Simulation summary

In the lab, HgIn2Te4 (defect stannite, I-42m) shows an electronic permittivity of 8.53 (single crystal, along c, 300 K, infrared reflectivity).
Q: What does r2SCAN give for defect chalcopyrite HgIn2Te4 (I-4)?
A: The electronic part of the relative permittivity (ε$_{el}$) is 9.45, the frequency of the lowest-lying optic mode at the zone centre is 38 cm-1, the ω$_{max}$(Γ) with LO–TO splitting is 179 cm-1 and the maximum principal static relative permittivity is 14.1.

Q: What does r2SCAN+U give for tetragonal SrV$_{4}$O$_{9}$ (P4/n) (remark: the magnetic order is undecided)?
A: The net magnetic moment μ is 0.00 μB per atom.

Task: estimate the r2SCAN result for tetragonal LiMnO$_{2}$.
Answer: computed lowest direct bandgap 1.60 eV

Q: What does r2SCAN+rVV10 give for Ti5Mo3 (Pmm2)?
A: The ratio of the second-largest to the largest principal plasma energy is 0.89, the flat-surface absorptance averaged over the solar spectrum is 37 %, the visible light transmission (VLT) at 10 nm film thickness is 19 %, the plasmonic quality factor −ε$_{1}$/ε$_{2}$ at 633 nm is 0.04, the 633 nm reflectivity is 58 % and the 633 nm reflectivity contrast between light polarizations is 2 points.

Task: estimate the r2SCAN result for the (110) surface of Ba5Bi2O2 (P4/mmm).
Answer: specific surface energy 0.51 J m⁻²

Q: What does r2SCAN+rVV10 give for monoclinic In$_{5}$As$_{3}$S$_{3}$ (Cm)?
A: The elastic shear modulus is 20 GPa and the Young modulus is 51 GPa.

Task: estimate the r2SCAN result for the (10$\bar{1}$4) rhombohedral La$_{2}$InTe surface (R$\bar{3}$m).
Answer: workfunction 2.61 eV

Q: What does r2SCAN give for tetragonal ZrPt$_{2}$Cu (P4/mmm)?
A: The volume per atom is 15.7 A^3/atom.

Task: estimate the r2SCAN result for orthorhombic AlAsO$_{3}$ (Pnma) (temperature: 300).
Answer: phonon thermal conductivity along the c axis at 300 K from r2SCAN Boltzmann transport calculations 4.99 W/m-K

In the lab, Co20Al3B6 (Fm-3m) shows an ordered moment of 0.6 μB (for Co, thermomagnetic measurement) and a saturation moment per atom of 0.462 μB (tau (Cr23C6 type), per Co atom, extrapolated to 0 K and infinite field).
Q: What does r2SCAN give for τ-Co$_{20}$Al$_{3}$B$_{6}$?
A: The max. atomic moment is 1.51 Bohr magnetons, the μ$_{0M}$ is 0.96 T, the magnitude of the spin polarisation of the Fermi-level density of states is 41 % and the energy of the lowest non-ferromagnetic order relative to the ferromagnetic state is 56 meV per magnetic atom.

Q: What does PBEsol give for La$_{2}$Hf$_{2}$O$_{7}$ pyrochlore?
A: The K$_{0}$ is 174 GPa.

Q: What does r2SCAN give for hexagonal Er$_{5}$Ge$_{3}$C (P6$_{3}$/mcm)?
A: The ΔE$_{f}$ is -0.89 eV/atom.

Task: estimate the HSE06 result for hexagonal Sr$_{4}$Nb$_{2}$O$_{9}$ (P6$_{3}$/m).
Answer: electronic part of the relative permittivity (ε$_{el}$) 3.38, frequency of the lowest-lying optic mode at the zone centre 41 cm-1 and ω$_{max}$(Γ) with LO–TO splitting 820 cm-1

Task: estimate the r2SCAN result for the (111) monoclinic BiNiO$_{3}$ surface (P2$_{1}$/c).
Answer: workfunction 5.82 eV

Q: What does r2SCAN give for orthorhombic BaNb$_{8}$O$_{14}$ (Pbam)?
A: The elastic shear modulus is 113 GPa and the Young modulus is 283 GPa.

Q: What does r2SCAN give for Ga2SnTe (I-42d)?
A: The volume per atom is 30.0 A^3/atom.

In experiments on FeF2 (P42/mnm), the formation enthalpy is -706 kJ/mol (298 K).
Task: estimate the r2SCAN result for rutile FeF2 (P42/mnm).
Answer: ΔE$_{f}$ -2.37 eV/atom

As measured, BaS (Fm-3m) has a band gap of 4.0 eV.
Task: estimate the PBE0 result for cubic BaS (Pm$\bar{3}$m).
Answer: computed bandgap energy 3.13 eV

Q: What does Meep, on r2SCAN give for Mn5SiC (Cmcm)?
A: The polarization extinction ratio (PER) of the wire grid at 193 nm is 21.1 dB and the WGP transmittance at 193 nm is 29 %.

Q: What does r2SCAN give for tetragonal Ga$_{2}$SiTe (I$\bar{4}$2d)?
A: The Debye-averaged speed of sound is 3.02 km/s, the maximum speed of sound in any direction is 4.95 km/s, the minimum sound velocity over all directions is 2.29 km/s, the characteristic acoustic impedance of the polycrystalline material is 22.3 MRayl and the Cahill's glass limit of the phonon thermal conductivity at 300 K is 0.61 W/m-K.

Q: What does r2SCAN+U give for CsCrV2O7 (P2/c) (remark: the magnetic order is undecided)?
A: The max. atomic moment is 2.37 Bohr magnetons, the μ$_{0M}$ is 0.24 T and the energy of the lowest non-ferromagnetic order relative to the ferromagnetic state is 0.0 meV per magnetic atom.

Task: estimate the r2SCAN result for monoclinic LaCuTeS (P2$_{1}$/c).
Answer: ρ$_{calc}$ 6.31 g/cm³, energy relative to the most stable decomposition products -10 meV atom⁻¹ and cohesive energy (E$_{coh}$) 4.76 eV/atom

Q: What does r2SCAN give for tetragonal TmCuMo$_{2}$O$_{8}$ (I$\bar{4}$)?
A: The elastic shear modulus is 14 GPa and the Young modulus is 39 GPa.

Q: What does r2SCAN give for the (02$\bar{2}$1) rhombohedral Sr$_{2}$Pd$_{3}$In surface (R$\bar{3}$m)?
A: The workfunction is 2.94 eV.